HSE06 run on Ge₆MgNi₆ in #191 finished: calculated energy gap = 0.00 eV
PBEsol run on Al₃GaN₄ in #115, neutral N vacancy defect (VN) (next to 2 Al and 2 Ga), 32-atom host supercell finished: calculated largest E_g near the Fermi energy = 2.045 eV, calculated highest occupied to lowest unoccupied eigenvalue gap = 0.000 eV [measured: Al0.75Ga0.25N (alloy, wurtzite, P63mc): band gap 5.25 eV (film, 300 K, deep-UV photoluminescence)]
TM run on AgLa₂Si in #11, neutral La antisite on the Ag site (LaAg), 32-atom supercell, referenced to the pure elements (remark: doubtful: it includes the strain energy of another functional's geometry) finished: formation energy E_f = 0.41 eV
optB88-vdW run on PtS₁₀Sn₂Zr₂ in #156, neutral S vacancy defect (VS) (site 7 of 10), 45-atom supercell, referenced to the pure elements finished: formation energy E_f = 1.68 eV
PBEsol run on AsBiPSbSc₄ in #74 finished: heat of formation = -1.12 eV/atom
r2SCAN run on BrCl₂F₄IK₄ in #38 finished: cell volume per atom = 23.9 Å^3/atom
PBEsol run on KPrS₂ in #166 finished: net magnetic moment μ = 0.50 μB per atom
HISS+SOC run on AgGaTe₂ in #160, (112̄0) slab, 8.9 Å thick film finished: calculated minimum direct energy gap = 1.530 eV [measured: bulk AgGaTe2 (chalcopyrite, I-42d): band gap 1.32 eV (direct)]